Calculated properties

| crystal | symmetry | system | method | remark | result | expt. |
|---|---|---|---|---|---|---|
| Au8Li | I4/mmm | - | HSE06 | - | DOS within ~0.2 eV of EF 0.239 states/eV per atom | - |
| CuSiPS | R3m | - | MACE-MPA-0+D3(BJ) (machine-learned potential) | - | bulk modulus B 95 GPa | - |
| HfMn2Ga5 | I4/mmm | spins alternating (110) planes | r²SCAN | - | computed bandgap energy 0.0 eV | - |
| W3TiSe8 | P-6m2 | - | r²SCAN+D3(BJ) | - | theoretical density 8.168 g/cm3; average distance from each atom to its closest neighbor 2.535 Å; lattice parameter a 3.339 Å; c-axis length 25.93 Å; average Ti-site bond length (6 nearest neighbors) 2.528 Å | - |
| BaZn2Bi2 | I4/mmm | under uniaxial strain of +1.5% in the [110] direction | PBEsol | - | DOS within ~0.2 eV of EF 0.256 states/eV per atom | - |
| HfZrSnS3Se3 | Cm | keeping the HfZrTiS3Se3 lattice | HSE06+D3(BJ) | doubtful | 589 nm extinction coefficient 0.608 | - |
| Zn3CdHgSeTe4 | Pm | under uniaxial strain of -3% in the [010] direction | HSE06 | - | computed bandgap energy 0.7 eV | - |
| lithium iodide | P63/mmc | - | rev-vdW-DF2 | - | Hill shear modulus 12.91 GPa; aggregate Young's modulus Y (VRH) 32.49 GPa; Voigt-Reuss-Hill Poisson ratio ν_VRH 0.258; vL (polycrystal) 3.060 km s⁻¹; vt (polycrystal) 1.748 km s⁻¹ | LiI (Fm-3m): Poisson's ratio 0.264 (single crystal, 300 K), longitudinal speed of sound 2.85 km/s (298 K), transverse speed of sound 1.608 km/s (isotropic speed); LiI (NaCl structure, Fm-3m): Young's modulus 27.45 GPa (polycrystal, 298 K, Voigt-Reuss-Hill average of single-crystal constants, from single-crystal elastic constants); LiI (rock salt, Fm-3m): shear modulus 10.89 GPa (single crystal, 295 K, Hill average of single-crystal constants, ultrasonic pulse) |
| Sc5YN6 | P4/mmm | - | WC | doubtful: it includes the strain energy of another functional's geometry | ΔHf -2.0 eV per atom | - |
| NiAgCu6 | P2/m | at 7.5 GPa | HSEsol+SOC | - | computed bandgap energy 0.0 eV | - |
| Ba6NiAg | P-31c | - | r²SCAN | - | mean atomic volume 52 Å³ per atom | - |
| Ga3AlN3P | R3m | - | PBEsol | - | mean atomic volume 13 Å³ per atom | - |
| Ba3SeO6 | R-3 | - | r²SCAN+rVV10 | - | computed minimum direct energy gap 3.461 eV | - |
| Y2NiZn | P4/mmm | - | HSE06 | - | DOS within ~0.2 eV of EF 0.545 states/eV per atom; mean Fermi velocity ⟨vF⟩ 4.885 10⁵ m/s; Hill shear modulus 32.72 GPa; aggregate Young's modulus Y (VRH) 85.29 GPa; elastic modulus C11 122.3 GPa; elastic modulus C12 49.44 GPa | - |
| Hf3ZrC2S2 | P-3m1 | - | PET-OMat-S (machine-learned potential) | - | bulk modulus B 162 GPa | - |
| C34H22S4 | C2/m | - | r²SCAN+D3(BJ) | - | direction-averaged hole mass mh (harmonic mean) 1.315 m0 | - |